First-principles data

HSE06 hybrid DFT gives trigonal Na2GeO6H6 in P-3 a computed lowest direct bandgap of 6.32 eV and a computed electronic band gap E_g with SOC included of 6.15 eV. HSE06 hybrid DFT gives monoclinic NdKGeS4 in P21 (remark: 4f levels left out) a computed lowest direct bandgap of 3.47 eV. HSE06 hybrid DFT predicts that orthorhombic BiLi5S4 in Immm has a computed lowest direct bandgap of 2.70 eV and a crystallographic density D_x of 3.26 g/cm³. r2SCAN0 predicts that orthorhombic V2Ca3O8 in Cmce has a computed lowest direct bandgap of 6.49 eV, a crystallographic density D_x of 3.25 g/cm³ and an energy above the convex hull of competing phases of 34 meV/atom. When V2Ca3O8 (R3c) is measured, the optical gap is 3.5 eV (fundamental absorption boundary, optical absorption) and the density is 3.177 g/cm³ (X-ray density). HSE06+D3 predicts that zircon-type ScPO4 in I41/amd has a computed lowest direct bandgap of 7.13 eV, a crystallographic density D_x of 3.77 g/cm³ and an energy above the convex hull of competing phases of -168 meV/atom. Experimentally, ScPO4 (I41/amd) has a density of 3.7 g/cm³ (tetragonal). HSE06 hybrid DFT gives monoclinic GaAlO3 in C2/m a computed lowest direct bandgap of 5.55 eV. In the lab, GaAlO3 (alloy, R-3c) shows a band gap of 6.45 eV (film, XPS energy-loss onset). HSE06 hybrid DFT gives tetragonal Ba2TeF2 in I4/mmm a computed lowest direct bandgap of 3.22 eV. r2SCANh gives Y2Te4O11 in C2/c a computed lowest direct bandgap of 4.71 eV, a computed electronic band gap E_g with SOC included of 4.58 eV, a crystallographic density D_x of 5.84 g/cm³ and an energy above the convex hull of competing phases of -12 meV/atom. HSE06 hybrid DFT gives triclinic TiZrCa2Ge2O10 in P-1 a computed lowest direct bandgap of 5.13 eV, a computed electronic band gap E_g with SOC included of 4.99 eV, a crystallographic density D_x of 4.30 g/cm³ and an energy above the convex hull of competing phases of 3 meV/atom. r2SCANh gives tetragonal AlZn2CuS4 in I-42m a computed lowest direct bandgap of 2.96 eV, a crystallographic density D_x of 3.82 g/cm³ and an energy above the convex hull of competing phases of 1 meV/atom. HSE06 hybrid DFT predicts that monoclinic Y2O4 in C2/m has a computed lowest direct bandgap of 5.87 eV, a crystallographic density D_x of 5.22 g/cm³ and an energy above the convex hull of competing phases of 27 meV/atom. HSE06 hybrid DFT gives CaBeO2 in P212121 a computed lowest direct bandgap of 7.19 eV. HSE06 hybrid DFT gives cubic MnTb2Se4 in Fd-3m (remark: 4f levels left out) a computed lowest direct bandgap of 1.94 eV. r2SCANh gives tetragonal InMg2CuSe4 in I-4 a computed lowest direct bandgap of 1.85 eV, a crystallographic density D_x of 4.44 g/cm³ and an energy above the convex hull of competing phases of 17 meV/atom. HSE06 hybrid DFT predicts that Zn2MoO4(TeO3) in P21 has a computed lowest direct bandgap of 4.88 eV, a crystallographic density D_x of 4.82 g/cm³ and an energy above the convex hull of competing phases of -11 meV/atom. Measurements on it find a density of 4.978 g/cm³ (monoclinic, from X-ray cell). HSE06 hybrid DFT gives orthorhombic ScAgSe2 in P212121 a computed lowest direct bandgap of 1.73 eV, a crystallographic density D_x of 5.75 g/cm³ and an energy above the convex hull of competing phases of 22 meV/atom. In experiments on ScAgSe2 (P212121), the density is 5.33 g/cm³ (orthorhombic, AgErSe2 type, X-ray density).